Simulation summary

tetragonal tantalum cobalt germanide TaCoGe (P4/nmm), +1.5% uniaxial strain along [001]; r²SCAN+SOC; mean density of states in a window of roughly ±0.2 eV centred on EF: 0.384 states/eV per atom; ΔE vs. the undeformed cell: 2.949 meV/atom; uniaxial stress σ (positive in tension): 4.402 GPa
Sc3Ru2Ir (P4/mmm); PBEsol; C33: 277.7 GPa; C44: 60.35 GPa; Drude plasma frequency for light polarized along c: 6.431 eV; orientation-averaged ρλ product: 8.246 10⁻¹⁶ Ω m²; in-plane ρ0 × λ (⊥ c): 7.963 10⁻¹⁶ Ω m²; bulk resistivity × MFP, c direction: 8.879 10⁻¹⁶ Ω m²
monoclinic As1 Na1 O5 Zr1 (C2/c); r²SCAN (remark: without LO-TO splitting); top zone-centre optical mode: 920 1/cm
triclinic zinc indium bismuth telluride ZnIn3BiTe4 (P1); r²SCAN+D3(BJ); formation energy from the elements: -0.38 eV atom⁻¹
orthorhombic Cd1 Mg1 Se1 Te1 (I212121); r²SCAN; electron band mass: 0.17 m₀
orthorhombic In3 Pd3 Pt3 Sc1 Zr2 (Imm2); MACE-MPA-0 (machine-learned potential) (remark: doubtful: the cell and its end members may not have kept one structure); energy of mixing ΔE_mix (reference states: ScPtPdIn and ZrPtPdIn, both in space group F-43m): 0.774 meV/atom
VTl2F4 (I4/mmm), +0.8% biaxial strain in the (001) plane; rMS-RPBEl; mean density of states in a window of roughly ±0.2 eV centred on EF: 0.230 states/eV per atom; spin polarisation of the electronic states near the Fermi level: 88.28 %; maximum atom-resolved spin moment: 2.640 μB
RhSn (P63/mmc); PBEsol; V/N: 18.8 Å3/atom; vs experiment: RhSn (P213): volume = 16.90 Å³/atom (diffraction)
SrZnO2 (R-3m); LDA; calculated bandgap energy: 2.25 eV; vs experiment: SrZnO2 (Pnma): band gap = 3.95 eV (nanostructure, optical absorption edge)
tetragonal mercury zinc selenide Hg3ZnSe4 (I-42m); GAM; V/N: 30.6 Å3/atom
Ge4SSeTe2 (Pm); r²SCAN (remark: doubtful: it includes the strain energy of another functional's geometry); formation energy from the elements: -0.09 eV atom⁻¹
orthorhombic tin telluride SnTe (Pnma), at 2 GPa; r²SCAN+rVV10; mean density of states in a window of roughly ±0.2 eV centred on EF: 0.025 states/eV per atom
monoclinic barium yttrium tantalum oxide Ba2YTaO6 (C2/m), on the lattice of Ba2LaTaO6; HSE06; mean nearest-neighbour distance: 2.237 Å; ⟨dNN⟩ (Y site, 6-fold coordination): 2.302 Å
orthorhombic Li1 N1 O1 Zr1 (Pmmn), on the lattice of LiTiNO; PBEsol (remark: doubtful); low-frequency dielectric constant: 27.1
rhombohedral Pb6 S2 Se5 Zn1 (R3m); HSE06; calculated min. direct gap: 1.823 eV; hole effective mass mh* harmonically averaged over directions: 0.766 m₀
Li2AuI (Fm-3m); PBEsol; formation energy from the elements: -0.59 eV atom⁻¹
DyMn2O6 (P-31m); HSE06; magnetic moment: 0.00 μB/atom
trigonal Au-Cu-Co-Sn compound AuCuCoSn (P3m1); HSEsol; V/N: 16.5 Å3/atom
cubic cobalt aluminum silicide Co2AlSi (Fm-3m); PBEsol; C12: 164.7 GPa; C44: 136.6 GPa; maximum atom-resolved spin moment: 0.595 μB; Voigt-Reuss-Hill Poisson ratio ν_VRH: 0.282; aggregate compressional wave velocity VP: 7.453 km s⁻¹; polycrystalline transverse sound velocity: 4.105 km s⁻¹
rhombohedral C6 Hf1 Si5 (R3), +3% biaxial strain in the (0001) plane, other dimensions held; r²SCAN; ΔE vs. the undeformed cell: 32.93 meV/atom; half-trace of the in-plane stress tensor (compression negative): 14.80 GPa
InGa3NP2As (Pmm2), +3% biaxial strain in the (001) plane, other dimensions held; CAM-B3LYP; calculated min. direct gap: 2.988 eV
monoclinic C4 K1 N4 Na3 (Pm); LDA (remark: doubtful); electron band mass: 4.07 m₀
MgZrIrIn (F-43m); TM; formation energy from the elements: -0.51 eV atom⁻¹
hexagonal lithium barium silver phosphide LiBa2AgP2 (P-6m2); PBEsol; lowest optical phonon frequency at Γ (imaginary shown as negative): 67.65 1/cm